HfWTi2Si4 (Pm), +1% biaxial strain in the (010) plane | SevenNet-l3i5 (machine-learned potential) | mean atomic volume: 15 Å3/atom
Sc2NbVGa4Sb4 (C222) | DFT (PBEsol) | mean atomic volume: 19 Å3/atom
LaYAl2O6 (I-42m) | r2SCAN meta-GGA | mean atomic volume: 10 Å3/atom
marcasite-type RuSb2 (Pnnm), +1% biaxial strain in the (001) plane | rev-vdW-DF2 | mean atomic volume: 23 Å3/atom; vs observed: unstrained RuSb2 (Pnnm): volume 21.05 Å³/atom (diffraction)
NbWMo2Se8 (Pmm2), -1.6% biaxial strain in the (010) plane | PBE+D3(BJ) | mean atomic volume: 20 Å3/atom
Ti2V2AlN3 (P63mc), at 8 GPa | DFT (PBE) | mean atomic volume: 11 Å3/atom
Mn2SbBi (P-6m2) | PET-OMat-S (machine-learned potential) | mean atomic volume: 22 Å3/atom
Sn5S2Se3 (C2/m) | MACE-MPA-0 (machine-learned potential) | mean atomic volume: 27 Å3/atom
AgO (P21/c), +0.8% biaxial strain in the (001) plane | WC (remark: doubtful) | mean atomic volume: 13 Å3/atom; vs observed: unstrained AgO (P21/c): volume 13.25 Å³/atom (diffraction)
Si2GeO6 (C2), -1% uniaxial strain along [010] | DFT (PBE) | mean atomic volume: 13 Å3/atom
Cd3SSe2 (P-3m1) | DFT-LDA | mean atomic volume: 21 Å3/atom
AlBP2 (P3m1) | r2SCAN meta-GGA | mean atomic volume: 16 Å3/atom
Ge2SiN4 (Pm) | r2SCAN meta-GGA | mean atomic volume: 12 Å3/atom
MoRu2Ir2Al4 (P3m1) | DFT-LDA | mean atomic volume: 16 Å3/atom
neodymium cuprate (I4/mmm) | DFT (PBEsol) | mean atomic volume: 13 Å3/atom; vs observed: volume 13.57 Å³/atom (293 K, diffraction)
HfZr2SiO8 (I-4), at 15 GPa | DFT (PBE) | mean atomic volume: 10 Å3/atom